Computed values

Q: What does DFT (PBEsol) give for Hf$_2$N$_3$V (P2/m)?
A: The net magnetic moment is 0.22 μB per atom.

Task: estimate the PBE0@PBE result for Ba$_2$InSe$_5$Y (Cmc2$_1$) (biaxially strained by +4.5% in the (001) plane, cell otherwise fixed).
Answer: theoretical band gap 2.47 eV
Measurements on unstrained Ba2InSe5Y (Cmc21) find a band gap of 2.31 eV (powder, diffuse reflectance).

Q: What does DFT (r2SCAN) give for Ni$_2$O$_6$TeV (R3)?
A: The net magnetic moment is 0.11 μB per atom.

Task: estimate the DFT (PBEsol) result for a sheet of ReSSe.
Answer: lowest optical phonon at the zone centre (negative if imaginary) 129.7 cm⁻¹